K2Ce(PO4)2 (space group I41/amd) was studied in r2SCAN+rVV10, where its E_coh equals 5.59 eV/atom.
Within PBE+D3, EuCdGeS4 (space group Ama2) is found to have a formation energy from the elements of -1.02 eV/atom.
stannite-type copper cobalt tin sulfide was studied in B3LYP (remark: without LO-TO splitting), where its highest phonon wavenumber at q = 0 (without LO–TO splitting) equals 332 cm-1.
As measured, YbAs (Fm-3m) has a = 5.698 Å (diffraction). Within rVV10, rock-salt ytterbium arsenide is found to have an a of 5.830 Å.